Calculated properties

DD-RSH-CAM gives hexagonal perovskite Ba5Nb4O15 a calculated widest gap in the density of states around EF of 5.083 eV and a calculated highest occupied to lowest unoccupied eigenvalue gap of 5.083 eV. Experimentally, it has a band gap of 3.78 eV (powder, diffuse reflectance).